{"compound": "Mg₂OS", "space_group": "P6̄m2", "system": "at p = 10 GPa", "method": "CHGNet 0.3.0 (machine-learned potential)", "volume [Å³ per atom]": 12.5}
{"compound": "PdNb2Te6", "system": "sheet, -1.5% biaxial strain in its plane", "method": "DFT (r2SCAN)", "average nearest-neighbor distance ⟨d_NN⟩ [angstrom]": 2.716, "vertical distance between the top and bottom atoms [angstrom]": 4.296, "min. Nb–1NN distance [angstrom]": 2.814, "first-shell Nb bond distance (max.) [angstrom]": 2.956}
{"compound": "PbFCl-type ZrOS", "system": "+2% equibiaxial strain in (001)", "method": "DFT (r2SCAN)", "remark": "without LO-TO splitting", "top zone-centre optical mode [cm-1]": 543}
{"compound": "Na2BaSnO4", "space_group": "P-6m2", "method": "MACE-MPA-0 (machine-learned potential)", "volume [Å³ per atom]": 18.2}
{"compound": "SbNbS₄", "space_group": "P6̄m2", "system": "(0001) in-plane biaxial strain of +2%, no out-of-plane cell relaxation", "method": "PBE+D3(BJ)", "average nearest-neighbor distance ⟨d_NN⟩ [angstrom]": 2.582, "min. Nb–1NN distance [angstrom]": 2.515, "first-shell Nb bond distance (max.) [angstrom]": 2.515}
{"compound": "PtCoOSe", "space_group": "R3m", "system": "ε = +2.25% along [11̄00], all other strain components zero", "method": "MACE-MPA-0 (machine-learned potential)", "remark": "doubtful: it relaxed to a cell whose proportions differ from the given one's by over 8%", "strain energy per atom [meV/atom]": 1.786, "stress along the uniaxial loading direction (positive for tension) [GPa]": 1.743}
{"compound": "AlB₂N₃", "space_group": "P6₃mc", "system": "(0001) in-plane biaxial strain of +1%, no out-of-plane cell relaxation", "method": "DFT-LDA", "average nearest-neighbor distance ⟨d_NN⟩ [angstrom]": 1.593, "min. B–1NN distance [angstrom]": 1.513, "first-shell B bond distance (max.) [angstrom]": 1.676}
{"compound": "LiBaH₃", "space_group": "Pm3̄m", "method": "DFT (PBE)", "volume [Å³ per atom]": 13.1}
{"compound": "La2BiAl3O9", "space_group": "P-3m1", "method": "WC", "remark": "doubtful", "average electron effective mass [mₑ]": 0.44}
{"compound": "ordered Zr₀.₅Ti₀.₅O₂", "space_group": "P2₁/m", "system": "+1.5% equibiaxial strain in (100)", "experiment": "unstrained Zr0.5Ti0.5O2 (alloy, Pbcn): band gap = 3.65 eV (diffuse reflectance at room temperature)", "method": "PBEsol+U", "calculated band gap E_g [eV]": 3.23}
{"compound": "In2GaAlN4", "space_group": "I-4", "system": "+4.5% shear strain between [100] and [001]", "method": "SevenNet-0 (machine-learned potential)", "strain energy per atom [meV/atom]": 9.197, "shear stress [GPa]": 4.876}
{"compound": "GeSi3C6", "space_group": "R3m", "system": "at 1.5 GPa", "method": "DFT (r2SCAN)", "remark": "doubtful", "DOS near E_F (about ±0.2 eV) [states/eV per atom]": 0.161}
{"compound": "cotunnite-type CaH₂", "space_group": "Pnma", "method": "PBEsol+D3(BJ)", "calculated band gap E_g [eV]": 3.01}
{"compound": "Nb₄CN₂", "space_group": "I4/mmm", "system": "+1.5% equibiaxial strain in (001)", "method": "DFT (PBEsol)", "DOS near E_F (about ±0.2 eV) [states/eV per atom]": 0.478}
{"compound": "alpha-Ag₃VO₄", "method": "DFT (PBEsol)", "directionally averaged hole effective mass (harmonic mean) [mₑ]": 1.097}
{"compound": "CaPbAl₄Te₈", "space_group": "P422", "method": "PET-MAD-S 1.6 (machine-learned potential)", "volume [Å³ per atom]": 32.3}